Ti2InC MAX phase (+3.6% biaxial strain in the (10-10) plane) was studied in r2SCAN, where its electron-phonon interaction constant lambda equals 0.149 and its 300 K electron mean free path equals 15.33 nm.

Within PBEsol, ordered W0.8Mo0.2 (C2/m, #12) is found to have an electron-phonon interaction constant lambda of 0.299 and a 300 K electron mean free path of 15.99 nm.

Within PBEsol, AuBe5-type ZrCu5 is found to have an electron-phonon interaction constant lambda of 0.480 and a 300 K electron mean free path of 3.358 nm.

Within PBEsol, Ca2GaSn (Amm2, #38) is found to have an electron-phonon interaction constant lambda of 0.212 and a 300 K electron mean free path of 9.483 nm.

Nb2TiMo (Cmm2) (on the lattice of Nb2WMo) was studied in PBEsol, where its electron-phonon interaction constant lambda equals 1.193 and its 300 K electron mean free path equals 2.154 nm. In the lab, unstrained Nb2TiMo (alloy, Im-3m) shows an electron–phonon coupling constant of 0.55 (by McMillan's formula, McMillan formula from Tc and Debye temperature).

Within PBEsol, MnP-type NiSi is found to have an electron-phonon interaction constant lambda of 0.203 and a 300 K electron mean free path of 15.67 nm.

Within r2SCAN, ordered NiGa0.5Al0.5 (Fm-3m, #225) is found to have an electron-phonon interaction constant lambda of 0.357 and a 300 K electron mean free path of 13.84 nm.

Within PBEsol, ordered Zr0.25Hf0.75C (Cmmm, #65) (on the lattice of ZrTa3C4) is found to have an electron-phonon interaction constant lambda of 0.143 and a 300 K electron mean free path of 31.60 nm.

CoB (Cmcm) was studied in r2SCAN, where its electron-phonon interaction constant lambda equals 0.183 and its 300 K electron mean free path equals 10.88 nm.

HfCu4Ga (F-43m, #216) was studied in r2SCAN, where its electron-phonon interaction constant lambda equals 0.924 and its 300 K electron mean free path equals 2.405 nm.

Ca2AlSi3 (Imm2, #44) was studied in r2SCAN, where its electron-phonon interaction constant lambda equals 0.509 and its 300 K electron mean free path equals 6.240 nm.

alpha-VIr (Cmmm) was studied in PBEsol, where its electron-phonon interaction constant lambda equals 0.228 and its 300 K electron mean free path equals 8.960 nm.

Mo3V (Cmcm, #63) was studied in r2SCAN, where its electron-phonon interaction constant lambda equals 0.254 and its 300 K electron mean free path equals 16.50 nm.

Nb2CSi (Imm2, #44) was studied in r2SCAN (remark: doubtful: the cells may differ in a second way, such as a distortion that only some of them made, so their differences needn't come from the stated change), where its electron-phonon interaction constant lambda equals 0.216 and its 300 K electron mean free path equals 7.426 nm.

Within r2SCAN, WMo2 (Cmme) (on the lattice of NbMo2) is found to have an electron-phonon interaction constant lambda of 0.386 and a 300 K electron mean free path of 12.17 nm.

Within r2SCAN, HfTaNbC3 (P3m1, #156) (+1.2% biaxial strain in the (11-20) plane) is found to have an electron-phonon interaction constant lambda of 0.717 and a 300 K electron mean free path of 4.508 nm.

rock-salt TiN (Fm-3m) (+3.6% shear strain between [001] and [110]) was studied in PBEsol, where its electron-phonon interaction constant lambda equals 0.670 and its 300 K electron mean free path equals 4.374 nm.

TaAlB (Cmcm, #63) was studied in PBEsol, where its electron-phonon interaction constant lambda equals 0.393 and its 300 K electron mean free path equals 8.606 nm.

Within r2SCAN, RuAl7 (Fmmm, #69) is found to have an electron-phonon interaction constant lambda of 0.412 and a 300 K electron mean free path of 10.09 nm.

Within r2SCAN, YLaIrZn (F-43m) is found to have an electron-phonon interaction constant lambda of 0.498 and a 300 K electron mean free path of 5.252 nm.

LaYPdGa (Amm2, #38) was studied in r2SCAN, where its electron-phonon interaction constant lambda equals 0.596 and its 300 K electron mean free path equals 2.932 nm.

Within PBEsol, Zr2AgAl3 (R-3m, #166) (remark: doubtful: two programs disagree under PBEsol) is found to have an electron-phonon interaction constant lambda of 0.250.

HfZrMo2 (Fm-3m) (on the lattice of HfTaMo2) was studied in PBEsol (remark: doubtful), where its electron-phonon interaction constant lambda equals 1.822 and its 300 K electron mean free path equals 1.908 nm.

TiMoGe2Si2 (C2) was studied in r2SCAN, where its electron-phonon interaction constant lambda equals 0.407 and its 300 K electron mean free path equals 5.379 nm.